Simulation summary

Ti2ZnSn (Pmmm), at 4.5 GPa; DFT (PBEsol) (remark: without LO-TO splitting); highest-frequency Γ mode without LO–TO splitting: 283 cm^-1
wurtzite InN (P63mc); AM05 (remark: without LO-TO splitting); highest-frequency Γ mode without LO–TO splitting: 559 cm^-1; vs observed: InN (F-43m): highest zone-centre phonon 457 cm⁻¹ (film, Raman scattering)
α′-InAg3; PET-OMat-S (machine-learned potential) (remark: without LO-TO splitting); highest-frequency Γ mode without LO–TO splitting: 138 cm^-1
TiHf2CN2 (P-3m1); PET-OMat-S (machine-learned potential) (remark: without LO-TO splitting); highest-frequency Γ mode without LO–TO splitting: 619 cm^-1
CuCo (P6_3/mmc, hexagonal); SevenNet-0 (machine-learned potential) (remark: without LO-TO splitting); highest-frequency Γ mode without LO–TO splitting: 248 cm^-1
antiperovskite ZnCo3N; PET-OMat-S (machine-learned potential) (remark: without LO-TO splitting); highest-frequency Γ mode without LO–TO splitting: 584 cm^-1
Ti2TaN3 (Immm); SevenNet-l3i5 (machine-learned potential) (remark: without LO-TO splitting); highest-frequency Γ mode without LO–TO splitting: 517 cm^-1
Al3TiNi4 (Im-3m, cubic); PET-OMat-S (machine-learned potential) (remark: without LO-TO splitting); highest-frequency Γ mode without LO–TO splitting: 336 cm^-1
BiGa3Al2N6 (P3m1); PET-MAD-S 1.6 (machine-learned potential) (remark: without LO-TO splitting); highest-frequency Γ mode without LO–TO splitting: 783 cm^-1
2H-LiNbS2 (P63/mmc); CHGNet 0.3.0 (machine-learned potential) (remark: without LO-TO splitting); highest-frequency Γ mode without LO–TO splitting: 307 cm^-1
SiTi (Fm-3m, cubic); DFT (PBEsol) (remark: without LO-TO splitting); highest-frequency Γ mode without LO–TO splitting: 409 cm^-1
tetragonal HfSrO3 (I4/mcm, tetragonal); r2SCAN meta-GGA (remark: without LO-TO splitting); highest-frequency Γ mode without LO–TO splitting: 830 cm^-1
Al2RuBiO6 (R3, rhombohedral); PET-OMat-S (machine-learned potential) (remark: without LO-TO splitting); highest-frequency Γ mode without LO–TO splitting: 657 cm^-1
B2 AlNi (Pm-3m, cubic), 3 GPa; DFT-LDA (remark: without LO-TO splitting); highest-frequency Γ mode without LO–TO splitting: 319 cm^-1
In2SbAs (P3m1, trigonal); RPBE (remark: without LO-TO splitting); highest-frequency Γ mode without LO–TO splitting: 197 cm^-1
HfSrSb2Te2 (P4mm, tetragonal); DFT (PBE) (remark: without LO-TO splitting); highest-frequency Γ mode without LO–TO splitting: 140 cm^-1
rutile SnO2 (P4_2/mnm, tetragonal), +1% equibiaxial strain in (110); DFT-LDA (remark: without LO-TO splitting); highest-frequency Γ mode without LO–TO splitting: 732 cm^-1; vs observed: unstrained SnO2 (rutile (cassiterite), P42/mnm): highest zone-centre phonon 773 cm⁻¹ (Raman)
β-SiC, uniaxial strain ∥ [110]: +3%, transverse dimensions constant; GFN1-xTB (tight binding) (remark: without LO-TO splitting); highest-frequency Γ mode without LO–TO splitting: 674 cm^-1; vs observed: unstrained SiC (3C (zinc blende), F-43m): highest zone-centre phonon 797.5 cm⁻¹ (292 K, FTIR reflectance)
GaBaGeH (P3m1, trigonal), +3% equibiaxial strain in (11-20); r2SCAN meta-GGA (remark: without LO-TO splitting); highest-frequency Γ mode without LO–TO splitting: 1137 cm^-1
GaBP2 (R3m, rhombohedral); rSCAN (remark: without LO-TO splitting); highest-frequency Γ mode without LO–TO splitting: 730 cm^-1
Mn3CdTe4 (P-3m1, trigonal); MACE-MPA-0 (machine-learned potential) (remark: without LO-TO splitting); highest-frequency Γ mode without LO–TO splitting: 153 cm^-1
Ca2HfSnO6 (Pmm2); MACE-MPA-0 (machine-learned potential) (remark: without LO-TO splitting); highest-frequency Γ mode without LO–TO splitting: 770 cm^-1
Au5Sb (R32, rhombohedral); MACE-MPA-0 (machine-learned potential) (remark: without LO-TO splitting); highest-frequency Γ mode without LO–TO splitting: 110 cm^-1
SnSi3C4 (Amm2, orthorhombic), +1.6% uniaxial strain parallel to [100]; DFT (PBEsol) (remark: without LO-TO splitting); highest-frequency Γ mode without LO–TO splitting: 831 cm^-1